Computed values

According to r2SCAN meta-GGA, the (0 1 0) surface plane of orthorhombic intermetallic Pr₅Ni₆In₁₁ (space group Cmmm) (terminated by 2 Ni, with 2 In beneath) has a work function of 3.67 eV.
Experiment gives TaSe2 (P63/mmc) a work function of 5.5 eV (film, 4 layers, in-situ ultraviolet photoemission). According to r²SCAN+rVV10, the (0001) surface plane of 6R-TaSe₂ (space group R3m) (Se-terminated, with Ta, Se and Se beneath) has a work function of 4.83 eV.
At the r²SCAN with HSE06 band edges level, Li_Hg in tetragonal copper mercury gallium sulfide CuHg₂GaS₄ (space group I4̄) (2c site at fractional coordinates (0, 0.5, 0.25), growth optimized for forming this defect) shows a formation energy with Fermi level in mid gap of 0.25 eV.
According to r²SCAN+rVV10 with HSE06 band edges, V_S in monoclinic Bi₂AsS₂ (space group C2/m) (most favourable growth environment for this defect, position 4i, (x, y, z) = (0.33, 0, 0.42)) has a formation energy with Fermi level in mid gap of 0.88 eV.